[DFT (PBEsol)] Bi2Sb2SeTe5, two-dimensional (2D) nanosheet: lattice constant a = 4.247 Å, lattice constant b = 7.358 Å, mean distance to the nearest neighbour = 3.010 Å, height between the outermost atoms = 7.425 Å
[RPBE+D3] Ga3AlP3As (space group Amm2, #38): computed smallest direct gap = 1.385 eV
[rSCAN] BaSrMn2O6 (space group P4/mmm, #123) (remark: not the ground state): density of states at the Fermi level = 0.170 states/eV per atom, spin polarisation near the Fermi level = -52.18 %, largest spin moment on one atom = 2.771 μB
[DFT (PBE)] Ti2AlN3 (space group P6_3mc, #186), in the In2AlN3 lattice: lowest optical phonon at the zone centre (negative if imaginary) = 81.98 cm⁻¹
[DFT (PBE)] SbTe2, two-dimensional (2D) nanosheet (remark: without LO-TO splitting): top optical phonon = 192 cm-1
[Buckingham (force field)] TiO2-II (space group Pbcn), -1.5% biaxial strain in the (001) plane: energy relative to the unstrained cell = 5.919 meV/atom, mean in-plane stress, positive in tension = -6.477 GPa
[DFT (PBEsol)] indium orthophosphate (space group I4_1/amd, #141): density = 5.244 g/cm³, mean distance to the nearest neighbour = 1.662 Å, lattice constant a = 6.708 Å, lattice constant c = 5.905 Å, mean distance from the In site to its 8 nearest neighbours = 2.255 Å; vs experimental value: InPO4 (Cmcm): density 4.9 g/cm³
[DFT-LDA] NiAs-type SnCu, under uniaxial strain of -4.5% in the [0001] direction, other dimensions fixed: density of states within about 0.2 eV of the Fermi level = 0.288 states/eV per atom, mean Fermi velocity = 12.30 10⁵ m/s, uniaxial stress, positive in tension = -11.27 GPa
[rev-vdW-DF2] ordered Sn0.75Ge0.25O (space group C2/m, #12), under uniaxial strain of +3% in the [001] direction, other dimensions fixed: hole mass (harmonic mean over directions) = 2.371 m_e, energy relative to the unstrained cell = 0.941 meV/atom, uniaxial stress, positive in tension = 0.842 GPa
[DFT (PBE)] SrCaHf2O6 (space group P4/mmm, #123), at 3 GPa: change in volume = -1.731 %
[r2SCAN meta-GGA] Ag2In2SeS3 (space group C2): computed band gap = 0.7 eV
[DFT (PBE)] Mg3InGaO6 (space group R3m, #160): volume = 12 Å³/atom
[DFT (PBEsol)] alpha-Sr2VO4: volume = 13 Å³/atom; vs experimental value: volume 13.22 Å³/atom (diffraction)
[DFT (PBEsol)] ordered In0.5Sc0.5N (space group P4/mmm, #123): energy of formation = -0.9 eV/atom
[DFT-LDA] CaSnO2 (space group R3m, #160): computed band gap = 1.8 eV
[DFT (PBE)] TiSiC2 (space group P6_3mc, #186), under uniaxial strain of -3% in the [0001] direction (remark: without LO-TO splitting): top optical phonon = 815 cm-1
[PBE+D3(BJ)] platinum disulphide (space group P-3m1, #164): shear modulus (Hill average) = 49.35 GPa, Young's modulus (Hill average) = 116.7 GPa, elastic constant C11 = 231.2 GPa, elastic constant C12 = 65.09 GPa, elastic constant C13 = 31.71 GPa, elastic constant C33 = 38.78 GPa
[DFT (PBE)] ordered W0.5Mo0.5N (space group P6_3/mmc, #194): elastic constant C33 = 753.8 GPa, elastic constant C44 = 203.4 GPa, Poisson's ratio (Hill average) = 0.265, longitudinal speed of sound in a polycrystal = 7.128 km/s, transverse speed of sound in a polycrystal = 4.029 km/s, elastic Debye temperature = 615.8 K
[DFT-LDA] PbHfSi2O8 (space group Imm2, #44): hole mass (harmonic mean over directions) = 1.690 m_e
[PET-OMat-S (machine-learned potential)] In2NAs (space group R3m), -2% biaxial strain in the (0001) plane (remark: without LO-TO splitting): top optical phonon = 451 cm-1
[HSE06@PBE] zirconium chloride (space group P2/c, #13), under uniaxial strain of -1.2% in the [100] direction: computed band gap = 5.2 eV
[DFT (PBE)] platinum: density = 20.75 g/cm³, mean distance to the nearest neighbour = 2.805 Å, lattice constant a = 3.968 Å, mean distance from the Pt site to its 12 nearest neighbours = 2.805 Å; vs experimental value: density 21.45 g/cm³ (native platinum), a = 3.924 Å (cubic)
[DFT (PBEsol)] zincblende indium mononitride, under biaxial strain of -1.6% in the (001) plane: lowest optical phonon at the zone centre (negative if imaginary) = 457.7 cm⁻¹
[SevenNet-0+D3(BJ) (machine-learned potential)] Sn2SSe3 (space group C2/m) (remark: without LO-TO splitting): top optical phonon = 259 cm-1
[DFT-LDA] CdInGe (space group F-43m, #216): volume = 24 Å³/atom
[DFT (PBEsol)] Ir2NiCoAl8 (space group C222, #21): density of states within about 0.4 eV of the Fermi level = 0.481 states/eV per atom
[PET-OMat-S (machine-learned potential)] Cd4SSe2Te (space group P3m1), -0.5% biaxial strain in the (0001) plane: energy relative to the unstrained cell = 0.344 meV/atom, mean in-plane stress, positive in tension = -0.375 GPa
[DFT (PBEsol)] molybdenum diboride (space group P6_3/mmc, #194): density of states within about 0.2 eV of the Fermi level = 0.207 states/eV per atom
[DFT (PBE)] K2TlCrF6 (space group Fm-3m, #225): lattice constant a = 9.087 Å, density = 3.971 g/cm³, mean distance to the nearest neighbour = 2.260 Å
[r2SCAN meta-GGA] ScGa3O6 (space group R3, #146): mean electron mass = 0.34 m_e
[WC] PbSrGe2O6 (space group P4/mmm) (remark: doubtful: it includes the strain energy of another functional's geometry): energy of formation = -1.8 eV/atom
[SevenNet-l3i5 (machine-learned potential)] tetragonal scheelite bismuth vanadium tetraoxide: volume = 13 Å³/atom; vs experimental value: BiVO4 (Pbcn): volume 13.44 Å³/atom (diffraction)